{"compound": "Cu1 In1 S2", "space_group": "Pnma", "method": "PBEsol", "volume [Å³/atom]": 19.2, "measured": "Cu1 In1 S2 (I-42d): volume 21.04 Å³/atom (diffraction)"}
{"compound": "orthorhombic Sb₂S₃", "system": "atomically thin sheet, 1L", "method": "r2SCAN+D3(BJ)", "mean distance to the nearest neighbour [Å]": 2.491, "height between the outermost atoms [Å]": 4.859, "lattice constant a [Å]": 3.798, "lattice constant b [Å]": 11.13}
{"compound": "Co2 Ga5 Sr1(100) slab", "space_group": "Immm", "system": "5.9 Å thick layer", "method": "HSE12", "remark": "doubtful: it includes the strain energy of another functional's geometry", "surface energy [J/m2]": 1.23}
{"compound": "Ti1 W3(010) slab", "space_group": "Immm", "system": "6.6 Å thick layer", "method": "HSEsol", "remark": "doubtful: it includes the strain energy of another functional's geometry", "surface energy [J/m2]": 3.62}
{"compound": "BaNb4O6", "space_group": "Cmmm", "system": "Cl substituting for O (4-fold site), 1 in 18", "method": "MACE-MPA-0 (machine-learned potential)", "substitution energy [eV]": 4.94}
{"compound": "Al3 Ru2", "space_group": "I4/mmm", "system": "Ag incorporated on the Al sublattice (next to 6 Al and 8 Ru), 1 of 15 replaced", "method": "HSE06", "density of states within about 0.4 eV of the Fermi level [states/eV per atom]": 0.218}
{"compound": "Ge1 Se1 Sn1 Te1", "space_group": "R3m", "method": "PBEsol", "shear modulus (Hill average) [GPa]": 29.39, "Young's modulus (Hill average) [GPa]": 72.09, "elastic constant C11 [GPa]": 95.58, "elastic constant C12 [GPa]": 22.01, "elastic constant C13 [GPa]": 29.10}
{"compound": "ZrNiGe", "space_group": "Pnma", "system": "(001) surface, 10.9 Å film", "method": "r2SCAN+rVV10", "surface energy [J/m2]": 2.73}